Simulation summary

## KMgH9C2O10 (P-1), neutral H interstitial, 46-atom cell, from the pure elements
PBEsol+D3 results
remark: doubtful: it includes the strain energy of another functional's geometry
E_form: 2.3 eV

## IrYZn₄ (F-43m, cubic), neutral iridium antisite on the yttrium site (IrY), 24-atom cell
B3PW91 results
computed HOMO-LUMO gap: 0.000 eV

## NbSiTi (P-62m, hexagonal)
DFT-LDA results
D(E) averaged from about 0.2 eV below to about 0.2 eV above E_F: 0.842 states/eV per atom

## PtS₃TeZr (P3m1, trigonal), neutral sulfur antisite on the tellurium site (STe), 24-atom cell, from the pure elements
optB86b-vdW results
remark: doubtful: it includes the strain energy of another functional's geometry
E_form: -0.5 eV

## delafossite CuGaO2 (R-3m), Pd substituting for Cu, 25% Pd
PBEsol+SOC results
computed maximum bandgap in the neighbourhood of the Fermi energy: 0.649 eV
computed HOMO-LUMO gap: 0.000 eV
experiment: undoped CuGaO2 (R-3m): band gap = 2.55 eV (powder, optical absorption)

## CdMgO₆Zn₄ (C2/m, monoclinic)
r2SCAN meta-GGA results
V/N: 10 A^3/atom

## Pd₅Se₂ (P-1, triclinic)
GGA-PBEsol results
D(E) averaged from about 0.4 eV below to about 0.4 eV above E_F: 0.646 states/eV per atom

## HfS₃TeZr (P2/m, monoclinic), antimony atom occupying a hafnium lattice site (SbHf) (4-fold site), 1 in 4
N12 results
remark: doubtful
M_tot per cell: 0.075 μB
largest local spin magnetic moment μ_spin: 0.008 μB

## Al₄BaMg₈ (I4/mmm, tetragonal), neutral aluminum antisite on the magnesium site (AlMg) (10-fold site), 52-atom cell
HSE06 hybrid DFT results
D(E) averaged from about 0.4 eV below to about 0.4 eV above E_F: 0.339 states/eV per atom

## Al₇GeTi₄ (C2, monoclinic), middle pair
DFT-LDA results
remark: doubtful: it includes the strain energy of another functional's geometry
pair interaction energy E_int (negative values indicate attraction): 0.094 eV

## Al₂InMgSr (Imm2, orthorhombic)
r2SCAN+D3(BJ) results
D(E) averaged from about 0.4 eV below to about 0.4 eV above E_F: 0.243 states/eV per atom

## AcN₄PZn₂ (I-42m, tetragonal), neutral actinium vacancy (VAc), 32-atom cell, from the pure elements
N12 results
remark: doubtful: it includes the strain energy of another functional's geometry
E_form: 7.0 eV

## AlGa₂N₃ (Cmc2₁, orthorhombic), (100) surface, 14.2 Å film
MACE-MPA-0 (machine-learned potential) results
E_surf: 1.6 J/m^2

## Br₃CdCl₃RbSb (P1, triclinic)
PET-OMat-S (machine-learned potential) results
V/N: 37 A^3/atom

## ordered CdSe₀.₈₇₅Te₀.₁₂₅ (Pm, monoclinic)
DD-RSH-CAM+SOC results
computed maximum bandgap in the neighbourhood of the Fermi energy: 1.388 eV
computed HOMO-LUMO gap: 1.388 eV

## SnCl2 (C2/m), sheet, 2 layers
HSE12 results
computed direct band gap: 3.762 eV
experiment: bulk SnCl2 (Pnma): band gap = 3.9 eV